Simulation summary

Crystal, Symmetry, System, measured, Method, Remark, Result
Sn2PbCdSeTe3, Pmmm, -, -, HSE03, -, computed band gap 0.00 eV
GeSi3, P3m1, "(11-20) facet, hydrogen-terminated film, 5.8 Å thick", -, PBE, -, ionization energy 5.16 eV
AgMg2GaSe2S2, Pmn21, -, -, r2SCAN, -, volume 23.8 Å³/atom
SiO2, I41/amd, "(100) surface, 5.3 Å film", "SiO2 (amorphous): electron affinity 0.9 eV (300 K, approximate)", r2SCAN+rVV10, -, electron affinity 2.31 eV
Al2PAs, Pmc21, -, -, GW (G₀W₀@PBE), -, computed band gap 2.40 eV
GeSiO4, Cmmm, "(010) facet, 12.3 Å slab", -, MS2, -, computed band gap 2.64 eV
carborundum, P-6m2, "two-dimensional structure, 3L", -, r2SCAN+rVV10, -, cleavage energy 0.46 J/m2
FeC2N2S2, C2/m, "two-dimensional structure, 1L", -, rev-vdW-DF2, -, work function 5.27 eV
HfTiB4, P6/mmm, "neutral Ti vacancy, 24-atom cell", -, optB86b-vdW, -, density of states within about 0.4 eV of the Fermi level 0.177 states/eV per atom
WVS2Se2, P-6m2, "neutral Se vacancy, 24-atom cell", -, PBE+D3(BJ), "doubtful: the average over energy may be far from the value at the Fermi level itself, and can even change the other way", density of states within about 0.4 eV of the Fermi level 0.400 states/eV per atom
TiTaS2Te2, C2/m, "two-dimensional structure, 1L", -, r2SCAN+rVV10, -, work function 4.75 eV
C, -, "Li substituting for C in a sheet, 1.39% Li", -, HSE06, "doubtful: the k-mesh, or the interpolation on it, may be too coarse", ionization energy 4.17 eV
Tl4HF3, -, two-dimensional structure, -, HSE03, doubtful, electron affinity 2.22 eV
W3MoSi8, Cmmm, -, -, r2SCAN, -, formation energy -0.35 eV/atom
η2-AlCu, -, "(100) facet, 11.0 Å slab", -, PBE, -, mean distance to the nearest neighbour 2.473 Å; distance between the film's outermost nuclei 9.713 Å; shortest distance between two atoms 2.353 Å
Ge3Si3N8, P-6, -, -, PBEsol, -, formation energy -0.68 eV/atom
Pd2InSb, P4/mmm, "Al substituting for Sb, 25% Al", -, PBE, -, density of states within about 0.4 eV of the Fermi level 0.343 states/eV per atom
Co2Ir7Ag2Cu, Pm, -, -, r2SCAN, -, computed band gap 0.00 eV
NaYAsBr, R3m, "(11-20) facet, 12.4 Å slab", -, r2SCAN+rVV10, -, ionization energy 4.37 eV
TiWTe3S, -, two-dimensional structure, -, revPBE, -, density of states within about 0.4 eV of the Fermi level 0.545 states/eV per atom
hcp metallic lead, -, "(0001) facet, 14.6 Å slab", Pb (Fm-3m): mean surface energy 0.61 J/m², PBEsol, -, surface energy 0.44 J/m2
NiFe, R-3m, "(11-20) surface, 6.2 Å film", -, PBEsol, -, work function 4.36 eV
Al3BN4, -, two-dimensional structure, -, PBE, doubtful: the cell and its end members may not have kept one structure, energy of mixing from BN and AlN as such sheets 193.8 meV/atom
ReSTe, F-43m, "(001) facet, 15.2 Å slab", -, r2SCAN, -, work function 4.81 eV
MnFeNi, I4mm, -, "MnFeNi (alloy, Fm-3m): shear modulus 76.1 GPa (293 K)", MACE-MPA-0 (machine-learned potential), -, shear modulus (Hill average) 75.05 GPa; Young's modulus (Hill average) 184.2 GPa; elastic constant C11 234.8 GPa; elastic constant C12 9.89 GPa; elastic constant C13 86.68 GPa; elastic constant C33 177.2 GPa
zirconium titanate, Pmn21, -, "ZrTiO4 (alloy, Pbcn): band gap 3.65 eV (diffuse reflectance at room temperature)", HSE03, -, computed smallest direct gap 4.804 eV
Mo4S7Se, P3m1, "neutral Se vacancy, 48 atoms per supercell", -, PBE+D3(BJ), -, mean outward shift of the defect site's first shell of neighbours -0.047 Å; largest shift of a host atom 0.057 Å
YAgTe2, P-421m, "(100) surface, 13.8 Å film", -, LDA, doubtful: it includes the strain energy of another functional's geometry, surface energy 0.70 J/m2
Li2AgSn2, I41/amd, "(001) surface, 9.9 Å film", -, PBE+D3(BJ), -, work function 3.91 eV
Si3C, P3m1, "N incorporated on the C sublattice, substituted fraction x = 1/9", -, MACE-MPA-0 (machine-learned potential), -, substitution energy -0.61 eV
ZrNbMo4S12, Cm, -, -, r2SCAN+rVV10, -, density of states within about 0.4 eV of the Fermi level 0.394 states/eV per atom; energy of mixing from NbMo2S6 and ZrMo2S6 in the Cm structure 2.525 meV/atom
Hf2GeSiO8, I-4m2, "neutral O vacancy (next to 1 Ge), 36 atoms per supercell", -, PBEsol, -, largest shift of a host atom 0.433 Å